Simulation summary

We ran HSEsol on Au3O4(001) surface (P2_1/c, No. 14) (8.1 Å thin film) and found that its calculated band gap is 0.0 eV.
We ran PBEsol on AlAu4Y5(101) surface (P4/mmm, No. 123) (3.5 Å thin film) and found that its calculated band gap is 0.0 eV.
We ran HSE06+D3(BJ) on a sheet of titanium(IV) sulfide (TiS2) (C2/m, No. 12) (3L) and found that its calculated band gap is 0.6 eV. Experimentally, TiS2 (P-3m1) has a band gap of 1.0 eV (film, 1 layer, ARPES).
When Ir4Ti4Zr5 (I4/m, No. 87) is calculated with HSE12, the calculated band gap is 0.0 eV.
We ran PBEsol on ScY2N3(010) surface (Immm, No. 71) (7.1 Å thin film) (remark: doubtful: the gap is so narrow that the bands may be crossed or inverted) and found that its calculated band gap is 0.1 eV.
We ran HSE06 on lutetium sesquitelluride (Lu2Te3) (Fddd, No. 70) and found that its calculated band gap is 1.3 eV.
When a sheet of NbSe2IBr (P-1, No. 2) (1L) is calculated with HSE12s, the calculated band gap is 2.0 eV.
When Cu2YCaGe2(11-20) surface (P-3m1, No. 164) (4.2 Å thin film) is calculated with HISS, the calculated band gap is 0.0 eV.
When In3Al2N3P2 (Cm) is calculated with PBEsol, the calculated band gap is 0.0 eV.
When Cu2La2O5(010) surface (Pbam, No. 55) (10.4 Å thin film) is calculated with LDA, the calculated band gap is 0.0 eV.
We ran HSE06 on PdGeS2Se (C2/m, No. 12) and found that its calculated band gap is 2.0 eV.
When AlAuTa2(110) surface (P4mm, No. 99) (4.0 Å thin film) is calculated with HSE06, the calculated band gap is 0.0 eV.
When Ir2NiSi2 (C2/m, No. 12) is calculated with HSE06, the calculated band gap is 0.0 eV.
When BiPd2Ca2(100) surface (P4/mbm, No. 127) (11.6 Å thin film) is calculated with LDA (VWN), the calculated band gap is 0.0 eV.
When Cr6Ta7(10-11) surface (R-3m, No. 166) (12.6 Å thin film) is calculated with N12, the calculated band gap is 0.0 eV.
When CuAg(001) surface (Cmmm, No. 65) (6.9 Å thin film) is calculated with PBEsol, the calculated band gap is 0.0 eV.